Calculated properties

Within GGA-PBEsol, Ba2MnMoO6 (space group Fm-3m) (at 10 GPa) (remark: doubtful) is found to have a density of electronic states g(E) within roughly 0.2 eV on either side of the Fermi level of 0.289 states/eV per atom, a spin polarization near the Fermi level of -60.32 % and a maximum site-projected spin moment of 1.740 Bohr magnetons. As measured, Ba2MnMoO6 (cubic rock-salt-ordered double perovskite, Fm-3m) at ambient pressure has an ordered moment of 4.04 μB (powder, for Mn, neutron diffraction).